Task: estimate the DFT (r2SCAN) result for tetragonal RbLiS [P4/nmm].
Answer: average volume per atom 23.6 Å^3/atom
In experiments on it, the volume is 23.67 Å³/atom (diffraction).

Task: estimate the hybrid DFT (HSE06) result for tetragonal CsLiMoP2 [I-4m2].
Answer: average volume per atom 24.5 Å^3/atom

Q: What does r2SCAN+rVV10 give for Gd2OSe2 [Pnma]?
A: The average volume per atom is 22.4 Å^3/atom.
In experiments on it, the volume is 22.22 Å³/atom (153 K, diffraction).

Q: What does DFT (r2SCAN) give for hexagonal CsTaS3 [P6_3mc]?
A: The average volume per atom is 28.8 Å^3/atom.

Task: estimate the DFT (r2SCAN) result for LuCo3 [R-3m].
Answer: average volume per atom 14.0 Å^3/atom

Q: What does DFT (r2SCAN) give for orthorhombic CaRhPdB2 [F222]?
A: The average volume per atom is 14.8 Å^3/atom.

Task: estimate the r2SCAN+rVV10 result for NaTl4O2I [I4/mcm].
Answer: average volume per atom 25.9 Å^3/atom

Q: What does DFT (r2SCAN) give for SrPd2Tl2 [I4/mmm]?
A: The average volume per atom is 25.2 Å^3/atom.

Q: What does hybrid DFT (HSE06) give for CaBe(CO3)2 [C2]?
A: The average volume per atom is 13.8 Å^3/atom.

Q: What does r2SCAN+U give for triclinic Sr2CoWO6 [P-1]?
A: The average volume per atom is 12.5 Å^3/atom.
In experiments on Sr2CoWO6 (P21/c), the volume is 12.39 Å³/atom (diffraction).

Task: estimate the DFT (r2SCAN) result for tetragonal CaVHO2 [P4/mmm].
Answer: average volume per atom 10.5 Å^3/atom

Q: What does DFT (r2SCAN) give for orthorhombic YPtAl [Pnma]?
A: The average volume per atom is 19.6 Å^3/atom.

Q: What does DFT (r2SCAN) give for trigonal NbIr2Sn2Sb [P3m1]?
A: The average volume per atom is 20.8 Å^3/atom.

Task: estimate the r2SCAN+U result for AgFeO2 [I-42d].
Answer: average volume per atom 13.9 Å^3/atom
Measurements on AgFeO2 (R-3m) find a volume of 12.39 Å³/atom (diffraction).

Task: estimate the r2SCAN+rVV10 result for orthorhombic Y3AlC3 [Pmma].
Answer: average volume per atom 17.8 Å^3/atom

Task: estimate the r2SCAN+U result for hexagonal CoBO3 [P6_322] (spin-unpolarized).
Answer: average volume per atom 8.0 Å^3/atom